{"formula": "Ti3Pt2CuAl6", "sg": "Imm2", "case": "+3% biaxial strain in the (010) plane", "xc": "TPSS", "volume [Å³/atom]": 15.5}
{"formula": "cubic Sr2HfTiO6", "sg": "Fm-3m", "xc": "GGA-PBEsol", "energy of formation [eV/atom]": -3.31}
{"formula": "monoclinic TaNO", "sg": "C2/m", "case": "+1.6% strain applied along the [100] axis", "xc": "GGA-PBEsol", "longest distance from O to its first shell of neighbours [Å]": 1.972, "mean transverse strain [%]": -0.476}
{"formula": "β-cristobalite silica", "sg": "Fd-3m", "case": "-2.4% strain applied along the [001] axis", "xc": "Vashishta (force field)", "volume [Å³/atom]": 17.1, "observed": "unstrained SiO2 (Fd-3m): volume = 15.04 Å³/atom (diffraction)"}